First-principles data

crystal, space group, case, method, remark, result, experiment
Gd3InN, "Pm-3m, no. 221", -, r²SCAN, -, largest on-site spin moment 6.929 Bohr magnetons, -
W2MoReSe4S4, -, sheet, r²SCAN, -, largest on-site spin moment 0.524 Bohr magnetons, -
CdMnCl4, "P2/m, no. 10", "ultrathin sheet, 1 layer", LDA, -, largest on-site spin moment 4.301 Bohr magnetons, -
SiGe2N4, "P21/m, no. 11", "neutral Ge vacancy (site 2 of 2), 28-atom cell", PBEsol, doubtful, largest on-site spin moment 0.330 Bohr magnetons, -
CdMnTe2(11-20) slab, "P-3m1, no. 164", 4.1 Å film, LDA, -, largest on-site spin moment 4.208 Bohr magnetons, -
FeNi5O6, C2/m, -, PBE, not the ground state, largest on-site spin moment 3.592 Bohr magnetons, -
ordered FeAl0.5Ga0.5F5, "C2/m, no. 12", -, LDA, -, largest on-site spin moment 3.615 Bohr magnetons; mixing energy relative to FeAlF5 and FeGaF5 in the Immm structure -1.579 meV/atom, -
Bi2FeAlO6, "R3, no. 146", -, PBE, not the ground state, largest on-site spin moment 3.898 Bohr magnetons, -
MnCoF4, "Cmm2, no. 35", -, PBE, -, largest on-site spin moment 4.444 Bohr magnetons, -
Mn2SiS4 olivine, -, -, PBE, -, largest on-site spin moment 4.237 Bohr magnetons, -
Ni3TeO6, "R3, no. 146", -, r²SCAN, not the ground state, largest on-site spin moment 1.647 Bohr magnetons, "ordered moment 2.03 μB (for Ni, neutron powder diffraction)"
MgCNi3, Pm-3m, "neutral Mg vacancy, 35-atom cell", PBE, -, largest on-site spin moment 0.090 Bohr magnetons, -
CdNiTiTe4, -, ultrathin sheet, PBE, doubtful, largest on-site spin moment 0.075 Bohr magnetons, -
NaMnO2, P-1, -, r²SCAN, -, largest on-site spin moment 3.659 Bohr magnetons, "ordered moment 2.92 μB (for Mn, neutron powder diffraction)"
ordered TiCl1.5I0.5Br, "Pm, no. 6", -, optB88-vdW, -, largest on-site spin moment 0.000 Bohr magnetons; mixing energy relative to Ti2Cl3I3 and Ti2Cl3Br3 in the Pm structure 1.777 meV/atom, -
K2RhF6, -, "(10-10)-oriented film, about 10 Å thick", r²SCAN, -, largest on-site spin moment 0.580 Bohr magnetons, -
Rb2MnTe2, C2/c, -, PBEsol, -, largest on-site spin moment 4.203 Bohr magnetons, -
SrMnO3, "P63/mmc, no. 194", -, PBE, not the ground state, largest on-site spin moment 2.798 Bohr magnetons, "SrMnO3 (cubic perovskite, Pm-3m): ordered moment 2.6 μB (for Mn)"
ordered Sn0.375Ge0.625, "P3m1, no. 156", "neutral Sn vacancy (site 1 of 3), 32-atom cell", PBEsol, -, largest on-site spin moment 0.000 Bohr magnetons, -
tolbachite (CuCl2), -, "ultrathin sheet, 4 layers", r2SCAN+D3(BJ), -, largest on-site spin moment 0.578 Bohr magnetons, -
TiCrCN, "R3m, no. 160", -, HSE06, not the ground state, largest on-site spin moment 2.287 Bohr magnetons, -
bcc Fe(1 1 1) slab, "Im-3m, no. 229", 7.2 Å film, PBEsol, -, largest on-site spin moment 2.762 Bohr magnetons, -
CaPbMo2O8, "I-4, no. 82", "neutral H interstitial, 24-atom cell", r²SCAN, doubtful, largest on-site spin moment 0.414 Bohr magnetons, -
CuCrS2, "R3m, no. 160", -, LDA, -, largest on-site spin moment 2.823 Bohr magnetons, "ordered moment 2.37 μB (for Cr, by neutron diffraction)"